Calculated properties

NiPt$_{3}$ (R-3m)
functional: DFT (r2SCAN)
remark: the magnetic order is undecided
net spin moment: 0.41 μB/atom

HgZr$_{5}$N$_{4}$ (R-3m)
functional: revTPSS
E$_{f}$: -1.54 eV/atom

LaBiOS2 (Pmn21)
functional: r²SCAN+D4
volumetric mass density: 6.19 g/cc
E$_{hull}$ (compound itself excluded from the hull): -5 meV/atom

CdZn$_{19}$Sn$_{20}$N$_{40}$ (P-4)
functional: hybrid DFT (HSE06)
volume per atom: 13.6 Å³/atom

Tc3P (C2/m)
functional: DFT (r2SCAN)
volumetric mass density: 10.15 g/cc
E$_{coh}$ per atom: 5.88 eV/atom
density of states at the Fermi level: 0.559 per eV per atom

CuSc2SbTe2 (P2/m)
functional: r²SCAN+rVV10
net spin moment: 0.00 μB/atom

In2(CN2)3 (P312), interstitial Ag
functional: DFT (r2SCAN)
V(host + one Ag atom) − V(host): 7.9 Å3
difference in total cell magnetic moment (with minus without one interstitial Ag atom): 0.00 μB

aluminum niobate (I4$_{1}$md)
functional: DFT (r2SCAN)
volumetric mass density: 4.93 g/cc
E$_{hull}$ (compound itself excluded from the hull): 58 meV/atom
E$_{coh}$ per atom: 6.60 eV/atom

TiNiSi-type MnNiSi
functional: DFT (r2SCAN)
mean surface energy of the equilibrium morphology: 1.90 J/m²
Wulff area fraction of the main facet family: 34 %
Wulff shape flatness: 1.04
elongation of the equilibrium crystal shape: 1.01
ECS sphericity: 0.95
formation energy E$_{f}$ of 5 nm NPs: -0.349 eV/atom

SrZnAlF$_{7}$ (C2/c)
functional: hybrid DFT (HSE06)
calculated minimum direct band gap: 7.98 eV

Na2MgSnSe4 (I-42m)
functional: r²SCAN+rVV10
volumetric mass density: 4.28 g/cc
E$_{hull}$ (compound itself excluded from the hull): 43 meV/atom
E$_{coh}$ per atom: 3.34 eV/atom

Ca3TeO6 (R-3)
functional: hybrid DFT (HSE06)
calculated minimum direct band gap: 5.26 eV
bandgap calculated with spin–orbit coupling (SOC): 4.96 eV

Na$_{2}$Ca(O$_{2}$)$_{2}$ (I-42d)
functional: DFT (r2SCAN)
G: 31 GPa
Young's modulus: 80 GPa

TiW2N3 (P-62c)
functional: DFT (r2SCAN)
volume per atom: 9.9 Å³/atom

LaBi7Fe6(BO3)14 (R-3)
functional: r²SCAN+U
E$_{f}$: -2.21 eV/atom

scheelite-type calcium molybdate (I4$_{1}$/a)
functional: DD-r²SCANH with spin-orbit coupling
excess of the smallest direct bandgap over the fundamental bandgap at the DD-r2SCANH level: 0.00 eV

Pt$_{3}$Rh$_{6}$Se$_{16}$ (P3m1)
functional: r²SCAN+rVV10
E$_{f}$: -0.44 eV/atom

Zr$_{3}$SeS (P4/nmm)
functional: r²SCAN+D4
volume per atom: 20.7 Å³/atom

PbIn$_{15}$O$_{24}$ (P1)
functional: hybrid DFT (HSE06)
volumetric mass density: 7.27 g/cc
E$_{hull}$ (compound itself excluded from the hull): 18 meV/atom

WGa (P4/nmm)
functional: DFT (r2SCAN)
volumetric mass density: 13.55 g/cc
E$_{hull}$ (compound itself excluded from the hull): 155 meV/atom
E$_{coh}$ per atom: 5.30 eV/atom
density of states at the Fermi level: 0.28 per eV per atom

GeSi$_{11}$C$_{12}$ (Pmc2$_{1}$)
functional: r²SCAN+rVV10
compression modulus: 227 GPa

aluminum monotelluride (P2$_{1}$/c)
functional: r²SCAN+rVV10
net spin moment: 0.00 μB/atom

Ba$_{18}$Y$_{11}$BiMo$_{6}$O$_{54}$ (P-1)
functional: hybrid DFT (HSE06)
calculated VBM–CBM gap: 0.98 eV

vysotskite (PdS) (P42/m)
functional: r²SCANh
E$_{f}$: -0.52 eV/atom
observed: formation enthalpy -75 kJ/mol (298 K, thermochemical tables)

Sc$_{8}$B$_{8}$N$_{3}$Cl (P3m1)
functional: DFT (r2SCAN)
E$_{f}$: -1.34 eV/atom

Ca$_{2}$Ni$_{5}$O$_{12}$ (P-1)
functional: r²SCAN+U+rVV10
G: 53 GPa
Young's modulus: 139 GPa

Ba$_{5}$V$_{5}$O$_{14}$ (201) surface (P-3m1)
functional: r²SCAN+U
energy of adsorption E$_{ad}$ of H bound to an anion: -0.22 eV

PbSm2ZrO7 (Pmm2)
functional: DFT (r2SCAN)
E$_{f}$: -3.04 eV/atom

CsLiSn2 (P63/mmc)
functional: r²SCAN+rVV10
calculated minimum direct band gap: 0.59 eV

Mg$_{4}$Si$_{7}$O$_{18}$ (Cccm)
functional: DFT (r2SCAN)
volume per atom: 13.2 Å³/atom

ScW$_{2}$B$_{3}$ (Cmcm)
functional: DFT (r2SCAN)
E$_{f}$: -0.53 eV/atom

Ni2Cu2Zn3Ge (Pn-3m), (110) surface
functional: DFT (r2SCAN)
remark: on the NiCuZnGe side of (110), next to Ni, at a higher saddle than the lowest, with the bond at 1.34 Å
E$_{TS}$(H$_{2}$ dissociation, r²SCAN): 0.18 eV